Computed values

At the PBE+D3 level, MgZn5O6 (P31m) shows an average electron effective mass of 0.19 m0. According to PET-OMAD-S (machine-learned potential), the (11-20) face of Au2CdHfSn2 (R3m) (9.2 Å film) has a specific surface energy of 1.1 J m⁻². At the HSE03 level, the neutral vacancy (Vac_{C}) in rhombohedral graphite (carbon) (under -0.75% of biaxial strain in the (0001) plane, 32-atom cell) (remark: doubtful) shows a net spin magnetization integrated over the cell of 0.000 μB. According to GGA-PBE, the (010) face of Ni2AuAg (C2/m) (8.3 Å film) has a net magnetic moment μ of 0.2 Bohr magnetons per atom. At the GGA-PBE level, the (110) face of RuIr (P4/mmm) (5.7 Å film) (remark: doubtful: it includes the strain energy of another functional's geometry) shows a specific surface energy of 3.1 J m⁻². At the SevenNet-l3i5 (machine-learned potential) level, SnS2 (tin disulfide) (Fd-3m) shows a volume per atom of 24 Å³/atom. At the GGA-PBEsol level, the (110) face of NbPt2 (Immm) (9.1 Å film) shows a specific surface energy of 2.2 J m⁻². At the GGA-PBEsol level, TiTaAlC (P-3m1) shows a density of states within about 0.4 eV of the Fermi energy of 0.317 states/eV per atom. According to revPBE, the (110) face of L10 PtZn (14.2 Å film) has a work function φ of 4.5 eV. In the lab, InSb (ZnS type, F-43m) shows a band gap of 0.17 eV (298 K). At the LAK level, wurtzite indium antimonide (remark: doubtful: the gap is so narrow that the bands may be crossed or inverted) shows a computed band gap of 0.1 eV. Experimentally, IrSi (Pnma) has a work function of 5.08 eV (photoemission in UHV). At the GGA-PBE level, the (100) surface of MnP-type IrSi (Pnma) (8.4 Å film) shows a work function φ of 5.0 eV. According to r2SCAN+rVV10, a sheet of CrI2 (Cmc21) (2 layers) has a valence band maximum below the vacuum level of 4.8 eV.